We ran r²SCAN on magnesium incorporated on the silver sublattice in tetragonal CdAg2SiSe4 (I-42m, no. 121) (1-in-8 replacement) and found that its unit-cell parameter a is 5.925 Å, its lattice parameter c is 11.82 Å, its ⟨d⟩ from the doped site to its 4 NNs is 2.588 Å and its ΔV/V (per-atom volumes) is 0.838 %.
When molybdenum incorporated on the germanium sublattice (5-fold site) in tetragonal Ru2Ge3 (8.33% Mo substitution) is calculated with r²SCAN, the unit-cell parameter a is 5.752 Å, the lattice parameter c is 9.348 Å, the ⟨d⟩ from the doped site to its 2 NNs is 2.488 Å and the ΔV/V (per-atom volumes) is 1.319 %.
When lead incorporated on the gallium sublattice in hexagonal Ga2RuHf6 (P-62m, no. 189) (1-in-6 replacement) is calculated with r²SCAN, the unit-cell parameter a is 7.880 Å, the lattice parameter c is 3.334 Å, the ⟨d⟩ from the doped site to its 11 NNs is 3.092 Å and the ΔV/V (per-atom volumes) is 1.789 %.
We ran r²SCAN on trigonal Nb2Na2Se3S (P3m1, no. 156) and found that its unit-cell parameter a is 3.526 Å, its lattice parameter c is 14.68 Å, its D_calc is 5.259 g cm⁻³, its mean nearest-neighbor separation is 2.660 Å and its closest atom–atom distance is 2.537 Å.
We ran r²SCAN on arsenic incorporated on the phosphorus sublattice (site 4 of 4) in triclinic RuSi4P4 (P1, no. 1) (1-in-24 replacement) and found that its unit-cell parameter a is 4.959 Å, its lattice constant b is 5.664 Å, its lattice parameter c is 6.190 Å, its ⟨d⟩ from the doped site to its 4 NNs is 2.364 Å and its ΔV/V (per-atom volumes) is 0.523 %.
When Sc13WSi14 (C2) is calculated with r²SCAN, the unit-cell parameter a is 13.85 Å, the lattice constant b is 9.816 Å and the lattice parameter c is 8.650 Å.
When tetragonal In2ZnRh2 (P4/mbm, no. 127) is calculated with r²SCAN, the unit-cell parameter a is 6.532 Å, the lattice parameter c is 4.032 Å, the D_calc is 9.670 g cm⁻³, the mean nearest-neighbor separation is 2.570 Å and the closest atom–atom distance is 2.494 Å.
We ran PBEsol on gadolinium incorporated on the zirconium sublattice in m-ZrO2 (1-in-8 replacement) and found that its unit-cell parameter a is 5.219 Å, its lattice constant b is 5.231 Å, its lattice parameter c is 5.336 Å, its ⟨d⟩ from the doped site to its 7 NNs is 2.282 Å and its ΔV/V (per-atom volumes) is 2.852 %.
We ran r²SCAN on zirconium incorporated on the vanadium sublattice in tetragonal VSiSb (P4/nmm, no. 129) (1-in-8 replacement) and found that its unit-cell parameter a is 3.570 Å, its lattice parameter c is 7.942 Å, its ⟨d⟩ from the doped site to its 9 NNs is 2.793 Å and its ΔV/V (per-atom volumes) is 3.350 %.
We ran r2SCAN+D3(BJ) on lead incorporated on the silver sublattice in monoclinic AgNCO (P21/m, no. 11) (1-in-8 replacement) and found that its unit-cell parameter a is 3.279 Å, its lattice constant b is 6.484 Å, its lattice parameter c is 5.680 Å, its ⟨d⟩ from the doped site to its 2 NNs is 2.578 Å and its ΔV/V (per-atom volumes) is 5.200 %.
We ran r²SCAN on tetragonal Ru3TaGe2 (P4/mmm, no. 123) and found that its unit-cell parameter a is 3.013 Å, its lattice parameter c is 9.438 Å, its D_calc is 12.20 g cm⁻³, its mean nearest-neighbor separation is 2.614 Å and its closest atom–atom distance is 2.578 Å.
We ran r²SCAN on selenium incorporated on the phosphorus sublattice in filled skutterudite Fe4YP12 (8.33% Se substitution) and found that its unit-cell parameter a is 7.812 Å, its ⟨d⟩ from the doped site to its 4 NNs is 2.375 Å and its ΔV/V (per-atom volumes) is 2.137 %.
We ran r²SCAN on tetragonal VGeO4 (I-4, no. 82) and found that its unit-cell parameter a is 5.124 Å and its lattice parameter c is 8.131 Å.
We ran r²SCAN on antimony incorporated on the tin sublattice (6-fold site) in monoclinic Sn2Mn2Cu (P2/c, no. 13) (1-in-12 replacement) and found that its unit-cell parameter a is 4.323 Å, its lattice constant b is 7.617 Å, its lattice parameter c is 5.400 Å, its ⟨d⟩ from the doped site to its 6 NNs is 2.697 Å and its ΔV/V (per-atom volumes) is 0.067 %.
When carbon incorporated on the oxygen sublattice (site 1 of 4) in orthorhombic Mg2SiO4 (Cmc21, no. 36) (1-in-24 replacement) is calculated with HSE06, the unit-cell parameter a is 2.773 Å, the lattice constant b is 9.438 Å, the lattice parameter c is 9.399 Å, the ⟨d⟩ from the doped site to its 4 NNs is 2.023 Å and the ΔV/V (per-atom volumes) is 1.650 %.
We ran PBEsol on orthorhombic Ni5Pt6Co (Cmmm, no. 65) and found that its unit-cell parameter a is 3.783 Å, its lattice constant b is 11.38 Å, its lattice parameter c is 7.177 Å, its D_calc is 16.37 g cm⁻³, its mean nearest-neighbor separation is 2.600 Å and its closest atom–atom distance is 2.588 Å.
When rhombohedral Ni3CoSi4 (R3, no. 146) is calculated with r²SCAN, the unit-cell parameter a is 6.288 Å and the lattice parameter c is 7.639 Å.
When niobium incorporated on the tantalum sublattice in L12 Ir3Ta (1-in-8 replacement) is calculated with r²SCAN, the unit-cell parameter a is 3.905 Å, the ⟨d⟩ from the doped site to its 12 NNs is 2.760 Å and the ΔV/V (per-atom volumes) is -0.010 %.
We ran r²SCAN on hexagonal In2ZnIr (P63/mmc, no. 194) and found that its unit-cell parameter a is 4.442 Å and its lattice parameter c is 8.609 Å.
When orthorhombic EuH2 (Pnma, no. 62) is calculated with PBEsol, the unit-cell parameter a is 5.933 Å, the lattice constant b is 3.628 Å, the lattice parameter c is 6.902 Å, the D_calc is 6.885 g cm⁻³, the mean nearest-neighbor separation is 2.345 Å and the closest atom–atom distance is 2.286 Å. In experiments on it, a = 6.261, b = 3.81, c = 7.224 Å (powder X-ray diffraction, on the paper's own axes).
When HfTaV2Ge2 (P4mm) is calculated with r²SCAN, the unit-cell parameter a is 3.627 Å and the lattice parameter c is 7.173 Å.
When orthorhombic Pd2BaAsSb (Fmmm, no. 69) is calculated with r²SCAN, the unit-cell parameter a is 6.570 Å, the lattice constant b is 6.572 Å, the lattice parameter c is 21.34 Å, the D_calc is 7.883 g cm⁻³, the mean nearest-neighbor separation is 2.820 Å and the average bond length from Sb to its 6 closest atoms is 2.809 Å.
We ran r²SCAN on cadmium incorporated on the lithium sublattice in rhombohedral Mg2BaLi2Si2 (R-3m, no. 166) (1-in-14 replacement) and found that its unit-cell parameter a is 4.566 Å, its lattice parameter c is 26.27 Å, its ⟨d⟩ from the doped site to its 6 NNs is 2.806 Å and its ΔV/V (per-atom volumes) is 0.265 %.
When selenium incorporated on the sulfur sublattice in triclinic HgAuRbS2 (P-1, no. 2) (1-in-12 replacement) is calculated with PBEsol, the unit-cell parameter a is 5.763 Å, the lattice constant b is 6.908 Å, the lattice parameter c is 7.259 Å, the average nearest-neighbor distance at the doped site is 2.407 Å and the ΔV/V (per-atom volumes) is 0.787 %.
When oxygen incorporated on the nitrogen sublattice (next to 2 Ga and 2 In) in orthorhombic AlGaIn2N4 (Amm2, no. 38) (6.25% O substitution) is calculated with r²SCAN, the unit-cell parameter a is 3.327 Å, the lattice constant b is 6.640 Å, the lattice parameter c is 9.544 Å, the ⟨d⟩ from the doped site to its 4 NNs is 2.112 Å and the ΔV/V (per-atom volumes) is 0.798 %.
We ran r²SCAN on vanadium incorporated on the molybdenum sublattice in hexagonal Mo2CSi (P-6m2, no. 187) (1-in-18 replacement) and found that its unit-cell parameter a is 2.969 Å, its lattice parameter c is 6.507 Å, its ⟨d⟩ from the doped site to its 3 NNs is 2.134 Å and its ΔV/V (per-atom volumes) is -0.508 %.
When niobium incorporated on the aluminum sublattice in orthorhombic AlAgO2 (1-in-8 replacement) is calculated with r²SCAN, the unit-cell parameter a is 5.404 Å, the lattice constant b is 6.853 Å, the lattice parameter c is 5.713 Å, the ⟨d⟩ from the doped site to its 4 NNs is 1.895 Å and the ΔV/V (per-atom volumes) is 3.863 %.
When Si substituting for Ga in CuAu-ordered Ga2PAs (P-4m2) (under +1% of biaxial strain in the (001) plane, 6.25% Si) is calculated with PBEsol, the unit-cell parameter a is 3.962 Å, the lattice parameter c is 5.486 Å, the ⟨d⟩ from the doped site to its 4 NNs is 2.349 Å and the ΔV/V (per-atom volumes) is -0.169 %.
We ran r²SCAN on scandium incorporated on the yttrium sublattice in beta-Y2Si2O7 (C2/m, no. 12) (1-in-6 replacement) and found that its unit-cell parameter a is 6.826 Å, its lattice constant b is 8.888 Å, its lattice parameter c is 4.716 Å, its ⟨d⟩ from the doped site to its 6 NNs is 2.128 Å and its ΔV/V (per-atom volumes) is -2.341 %.
When A15 Cr3Si is calculated with r²SCAN, the unit-cell parameter a is 4.480 Å. As measured, it has a = 4.56 Å (cubic).
We ran r²SCAN on selenium incorporated on the bromine sublattice (site 2 of 2) in orthorhombic Cs5HBr4 (Fmmm, no. 69) (1-in-12 replacement) and found that its unit-cell parameter a is 7.303 Å, its lattice constant b is 7.224 Å, its lattice parameter c is 35.87 Å and its ΔV/V (per-atom volumes) is 0.880 %.
We ran PBEsol on hexagonal In (P63/m, no. 176) and found that its unit-cell parameter a is 8.852 Å, its lattice parameter c is 4.830 Å, its D_calc is 6.980 g cm⁻³, its mean nearest-neighbor separation is 3.112 Å and its closest atom–atom distance is 3.037 Å. Experiment gives In (face-centred tetragonal, I4/mmm) a density of 7.3 g/cm³ (293.2 K).